Calculated properties

Within GGA-PBE, N substituting for O (next to 2 Ta) in Ba2ScTaO6 [Amm2] (1 in 18) is found to have a substitution energy of 4.8 eV.
Within r2SCAN meta-GGA, NbTiO4 [Cm] is found to have a mean distance from Nb to its 5 nearest neighbours of 1.995 Å.
Within GGA-PBEsol, the (110) surface of β-Y2Si2O7 [C2/m] (5.4 Å film) (remark: doubtful: it includes the strain energy of another functional's geometry) is found to have a surface energy of 1.2 J/m².
Within r2SCAN+D4, a nanosheet of ordered In0.5Ga0.5Se [P63mc] (1 ML) (remark: doubtful) is found to have an electron affinity of 4.3 eV.
Y10GdLa [Cm] was studied in r2SCAN meta-GGA (remark: doubtful: it includes the strain energy of another functional's geometry), where its energy of formation equals 0.0 eV per atom.
ordered Si0.5Ge0.5C7 [Imm2] was studied in GGA-PBE, where its mean electron mass equals 0.64 electron masses.
Within r2SCAN meta-GGA, P_C in Sc2Sr2CAs2 [P-6m2] (sublattice concentration 1/4) is found to have a substitution energy of -3.5 eV.
The (110) surface of rock-salt NaBr [Fm-3m] (10.5 Å film) was studied in DFT-LDA, where its calculated band gap equals 3.5 eV. When bulk NaBr (rock-salt, Fm-3m) is measured, the band gap is 7.5 eV (approximate).
Within PBEsol+D3, the (11-20) surface of InGaAsSb [R3m] (6.6 Å film) is found to have a calculated smallest direct gap of 0.444 eV.
Within GGA-PBEsol, the (100) surface plane of orthorhombic ZnGeN2 (thickness t = 13.6 Å) is found to have a surface energy of 1.8 J/m².
Within PET-MAD-S 1.6 (machine-learned potential), GaCdY3S7 [P63] is found to have an elastic constant C44 of 37.72 GPa, a highest zone-centre vibration of the computed cell of 373.7 cm⁻¹, a Poisson's ratio (Hill average) of 0.250, a longitudinal speed of sound in a polycrystal of 4.832 km/s, a transverse speed of sound in a polycrystal of 2.789 km/s and an elastic Debye temperature of 332.2 K.
The (010) surface plane of HfAgRbTe3 [P21/m] (thickness t = 8.3 Å) was studied in HSEsol, where its ionization potential equals 5.2 eV.
HfSeTe [P3m1] was studied in DFT-LDA, where its density of states within about 0.2 eV of the Fermi level equals 0.238 states/eV per atom and its mean Fermi velocity equals 4.218 10⁵ m/s.
Within GGA-PBEsol, the (11-20) surface plane of BeMgO2 [P3m1] (thickness t = 4.5 Å) is found to have a mean distance to the nearest neighbour of 1.661 Å, a distance between the film's outermost nuclei of 3.209 Å and a shortest distance between two atoms of 1.530 Å.
Within GGA-PBEsol, the (001) surface of InGaBi2 [P-4m2] (9.6 Å film) is found to have a mean distance to the nearest neighbour of 2.972 Å, a distance between the film's outermost nuclei of 8.302 Å and a shortest distance between two atoms of 2.947 Å.
Within rigid-ion Morse (force field), theta-Al2O3 is found to have a volume of 9 Å³ per atom. Experimentally, it has a volume of 9.37 Å³/atom (diffraction).